Calculated properties

## AgCu$_{3}$Sc$_{4}$ in P4/mmm
r2SCAN results
volume per atom: 18 Å3/atom

## BaCoF5 in P212121
r2SCAN+U results
volume per atom: 14 Å3/atom

## FKNb$_{2}$O$_{6}$Sr in Immm
r2SCAN results
volume per atom: 15 Å3/atom
experimental value: volume = 15.00 Å³/atom (298 K, diffraction)

## As$_{2}$PS$_{3}$Sc$_{6}$ in C2/m
r2SCAN results
volume per atom: 19 Å3/atom

## CoLa$_{2}$MgTe in P4/mmm
r2SCAN+rVV10 results
volume per atom: 26 Å3/atom

## RhPdInSn in F-43m
r2SCAN results
volume per atom: 17 Å3/atom

## CoMoTa in Ima2
r2SCAN results
volume per atom: 15 Å3/atom

## IrNiO$_{6}$Yb$_{2}$ in C2/m
r2SCAN+U results
volume per atom: 11 Å3/atom

## C$_{16}$H$_{24}$Br$_{2}$O$_{8}$ in P$\bar{1}$
r2SCAN+rVV10 results
volume per atom: 9 Å3/atom

## HgPb$_{4}$Se$_{5}$ in I4/mmm
r2SCAN+rVV10 results
volume per atom: 28 Å3/atom

## Cs2NaRhBr6 in P-3m1
r2SCAN+rVV10 results
volume per atom: 32 Å3/atom

## BiCSbY$_{4}$ in Cmcm
r2SCAN+rVV10 results
volume per atom: 26 Å3/atom

## BiO$_{6}$Ra$_{2}$Ta in C2/m
r2SCAN results
volume per atom: 16 Å3/atom

## GeNiPd in P$\bar{6}$2m
r2SCAN results
volume per atom: 13 Å3/atom

## CsDyO$_{8}$S$_{2}$ in P$\bar{3}$
r2SCAN results
volume per atom: 18 Å3/atom

## C$_{13}$H$_{16}$N$_{4}$O$_{2}$ in P2$_{1}$2$_{1}$2
r2SCAN+rVV10 results
volume per atom: 9 Å3/atom